## IrSb3 (iridium triantimonide) (Im-3, #204), -0.8% [111] uniaxial strain
DFT-r2SCAN results
remark: without LO-TO splitting
maximum zone-center phonon frequency (no LO-TO splitting): 212 cm^-1

## Al2NP (P3m1)
MACE-MPA-0 (machine-learned potential) results
remark: without LO-TO splitting
maximum zone-center phonon frequency (no LO-TO splitting): 642 cm^-1

## cubic gallium monophosphide
DFT-PBEsol results
remark: without LO-TO splitting
maximum zone-center phonon frequency (no LO-TO splitting): 355 cm^-1
experiment: highest zone-centre phonon 367 cm⁻¹ (zinc blende, Raman spectroscopy)

## Ru3PtGeSi3 (Pm, #6)
MACE-MPA-0 (machine-learned potential) results
remark: without LO-TO splitting
maximum zone-center phonon frequency (no LO-TO splitting): 372 cm^-1

## cubic tungstia, -1.5% biaxial strain parallel to (001)
PET-OMat-S (machine-learned potential) results
remark: without LO-TO splitting
maximum zone-center phonon frequency (no LO-TO splitting): 718 cm^-1

## YScN2 (P4/mmm, #123)
PET-OMat-S (machine-learned potential) results
remark: without LO-TO splitting
maximum zone-center phonon frequency (no LO-TO splitting): 507 cm^-1

## ordered Sn0.5Si0.5O2 (Cmmm, #65), +0.8% biaxial strain parallel to (001)
rigid-ion Morse (force field) results
remark: without LO-TO splitting
maximum zone-center phonon frequency (no LO-TO splitting): 922 cm^-1

## Al2Ga2N3Sb (P3m1, #156)
PET-OMat-S (machine-learned potential) results
remark: without LO-TO splitting
maximum zone-center phonon frequency (no LO-TO splitting): 699 cm^-1

## Sb2Se2Te, 2D slab, +1.5% in-plane biaxial strain
DFT-r2SCAN results
remark: without LO-TO splitting
maximum zone-center phonon frequency (no LO-TO splitting): 190 cm^-1

## Al2NiLi (Fm-3m, #225)
MACE-MPA-0 (machine-learned potential) results
remark: without LO-TO splitting
maximum zone-center phonon frequency (no LO-TO splitting): 481 cm^-1

## AlTa (P4/mmm, #123), -1% [001] uniaxial strain
DFT-PBE results
remark: without LO-TO splitting
maximum zone-center phonon frequency (no LO-TO splitting): 302 cm^-1

## CuAlTe2 (P3m1)
DFT (LDA) results
remark: without LO-TO splitting
maximum zone-center phonon frequency (no LO-TO splitting): 371 cm^-1

## Nb2Ca4O9 (P-3m1, #164)
SevenNet-l3i5 (machine-learned potential) results
remark: without LO-TO splitting
maximum zone-center phonon frequency (no LO-TO splitting): 859 cm^-1

## NaNO2 (sodium nitrite) (Imm2, #44), +0.8% [001] uniaxial strain
DFT-PBEsol results
remark: without LO-TO splitting
maximum zone-center phonon frequency (no LO-TO splitting): 1342 cm^-1
experiment: unstrained NaNO2 (ferroelectric, Imm2): highest zone-centre phonon 1320 cm⁻¹ (298 K, A1 internal mode nu1, only TO modes listed)

## SnZrSrBaO6 (Pmmm, #47)
rigid-ion Morse (force field) results
remark: without LO-TO splitting
maximum zone-center phonon frequency (no LO-TO splitting): 877 cm^-1

## CoAl (cobalt monoaluminide) (P2_13, #198)
PET-MAD-S 1.6 (machine-learned potential) results
remark: without LO-TO splitting
maximum zone-center phonon frequency (no LO-TO splitting): 422 cm^-1

## Si3Ge2Sn (P3m1, #156)
GFN1-xTB (tight binding) results
remark: without LO-TO splitting
maximum zone-center phonon frequency (no LO-TO splitting): 451 cm^-1

## Y2MgP2Br2 (R3m)
PET-OMat-S (machine-learned potential) results
remark: without LO-TO splitting
maximum zone-center phonon frequency (no LO-TO splitting): 373 cm^-1

## GeO2 (I41/amd)
DFT-PBEsol results
remark: without LO-TO splitting
maximum zone-center phonon frequency (no LO-TO splitting): 796 cm^-1
experiment: GeO2 (rutile-type, P42/mnm): highest zone-centre phonon 873 cm⁻¹ (300 K, micro-Raman spectroscopy)

## Mg2Hf (Fd-3m, #227)
MACE-MPA-0 (machine-learned potential) results
remark: without LO-TO splitting
maximum zone-center phonon frequency (no LO-TO splitting): 383 cm^-1

## ordered Sn0.125Si0.875 (Pm, #6)
DFT-r2SCAN results
remark: without LO-TO splitting
maximum zone-center phonon frequency (no LO-TO splitting): 503 cm^-1

## ordered CdSe0.5Te0.5 (R3m, #160), at the lattice parameters of Hg2SeTe
SevenNet-l3i5 (machine-learned potential) results
remark: without LO-TO splitting
maximum zone-center phonon frequency (no LO-TO splitting): 158 cm^-1

## wurtzite gallium mononitride (P6_3mc, #186)
DFT (LDA) results
remark: without LO-TO splitting
maximum zone-center phonon frequency (no LO-TO splitting): 699 cm^-1
experiment: highest zone-centre phonon 692 cm⁻¹ (300 K, inelastic x-ray scattering)

## L10 CuAu, +0.5% biaxial strain parallel to (001)
DFT-r2SCAN results
remark: without LO-TO splitting
maximum zone-center phonon frequency (no LO-TO splitting): 190 cm^-1

## Ga4AsBi3 (Amm2, #38)
SevenNet-l3i5 (machine-learned potential) results
remark: without LO-TO splitting
maximum zone-center phonon frequency (no LO-TO splitting): 195 cm^-1

## ordered GaSe0.5S0.5 (P-6m2, #187)
PBE+D3(BJ) results
remark: without LO-TO splitting
maximum zone-center phonon frequency (no LO-TO splitting): 350 cm^-1
experiment: GaSe0.5S0.5 (alloy, layered hexagonal, P63/mmc): highest zone-centre phonon 340 cm⁻¹ (Raman spectroscopy)

## Ge5Si (P3m1, #156), -2% biaxial strain parallel to (0001)
PET-MAD-S 1.6 (machine-learned potential) results
remark: without LO-TO splitting
maximum zone-center phonon frequency (no LO-TO splitting): 405 cm^-1

## Bi2Te2S (R-3m, #166)
MACE-MPA-0+D3(BJ) (machine-learned potential) results
remark: without LO-TO splitting
maximum zone-center phonon frequency (no LO-TO splitting): 220 cm^-1

## LiAlH4 (lithium alanate) (P-43m, #215)
DFT-PBEsol results
remark: without LO-TO splitting
maximum zone-center phonon frequency (no LO-TO splitting): 1892 cm^-1
experiment: LiAlH4 (P21/c): highest zone-centre phonon 1837 cm⁻¹ (Raman)

## BeZnO2 (P3m1), -1% uniaxial strain along [1-100]
DFT-PBE results
remark: without LO-TO splitting
maximum zone-center phonon frequency (no LO-TO splitting): 822 cm^-1

## Ge7Sn3 (Imm2)
GFN1-xTB (tight binding) results
remark: without LO-TO splitting
maximum zone-center phonon frequency (no LO-TO splitting): 258 cm^-1

## InAlAsP (R3m)
SevenNet-l3i5 (machine-learned potential) results
remark: without LO-TO splitting
maximum zone-center phonon frequency (no LO-TO splitting): 358 cm^-1